First-principles data

1. system of composition CBrI(CH3)(CN): VASP (PBE-TS) molar lattice energy 71.6 kJ/mol, molar volume 95.5 cm³/mol
2. ZrP2 (Pnma): r2SCAN+rVV10 magnetic moment 0.00 μB per atom
3. SrSiF6 (R-3m): r2SCAN+U ΔSCF, scaled to measurement lowest Eu²⁺ 4f–5d absorption energy 4.04 eV, 5d → 4f emission energy Eem of Eu²⁺ 3.55 eV
4. Ru4SiP (P4mm): DFT (r2SCAN) (remark: the magnetic order is undecided) maximum local magnetic moment 0.46 μ_B, μ0M 0.00 T, absolute DOS spin polarization at EF 0.0 %, FM stabilisation energy against the most favourable competing order -2 meV per magnetic atom
5. RhPdCuSn (F-43m): DFT (r2SCAN) calculated density 10.87 g/cm^3, energy relative to the most stable decomposition products 22 meV per atom, cohesive energy 4.53 eV/atom, D(EF) 0.58 per eV per atom
6. TlMnSbO5 (P1): r2SCAN+U volume per atom 15.5 Å^3/atom
7. LiMgPtSn (111) (F-43m): DFT (r2SCAN) surface formation energy 0.84 J/m²
8. KLaBe4N4 (P4/mcc): DFT (r2SCAN) calculated density 3.77 g/cm^3, energy relative to the most stable decomposition products 54 meV per atom, cohesive energy 5.03 eV/atom
9. BaAl4 (100) (I4/mmm): r2SCAN+rVV10 work function 3.47 eV
10. 4H-SiC crystal grown at 1600 °C (anion share 1) with Al incorporated at 10^20.1 cm⁻³: VASP (PBEsol with hybrid band edges) log₁₀ of the hole density in cm⁻³ 17.44, log₁₀ of the charge carried by compensating defects in e per cm³ 18.18, chemical-potential supersaturation 0.385 eV
11. Sc2O2S (P63/mmc): evGW0 theoretical electronic band gap 4.20 eV
12. Mg2Rh3Ir3C (R3m): DFT (r2SCAN) theoretical electronic band gap 0.00 eV
13. Rb3W2Co4As6 (I4/mmm): DFT (r2SCAN) volume per atom 21.4 Å^3/atom
14. NbRh3 (I4/mmm): DFT-PBE volume per atom 14.8 Å^3/atom [lab value: NbRh3 (Pm-3m): volume = 14.43 Å³/atom (diffraction)]
15. CsBr2F (P-6m2): DFT (r2SCAN) volume per atom 40.4 Å^3/atom
16. Ir2GaBi2 (P-3m1): DFT (r2SCAN) theoretical electronic band gap 0.00 eV
17. alpha-NaAlH4: hybrid DFT (HSE06) theoretical electronic band gap 5.81 eV
18. 10-µm 4H-BN drift region doped at 5×10^16 cm^-3: VASP (mBJ) (remark: an upper limit) log10 tunneling leakage at breakdown -20 A/cm²
19. Si with 3 Si atom(s) removed and 1 B atom(s) added (charge state −2, configuration 608013): DFT (r2SCAN) E − E_start -1.86 eV
20. Sr2Pt2Cd (112) (Immm): DFT-PBE work function 2.94 eV
21. Ag2Cu2O3 (I41/amd): DFT (r2SCAN) volume per atom 13.2 Å^3/atom [lab value: volume = 13.22 Å³/atom (diffraction)]
22. RuB2 (Pmmn), (110) surface: r2SCAN+rVV10 surface formation energy 2.52 J/m²
23. hexagonal antiperovskite LiBa3N (11-20): DFT-PBE work function 2.53 eV
24. Li2SrNb2O7 (Cmc21): DFT (r2SCAN) volume per atom 11.8 Å^3/atom [lab value: Li2SrNb2O7 (I4/mmm): volume = 11.76 Å³/atom (diffraction)]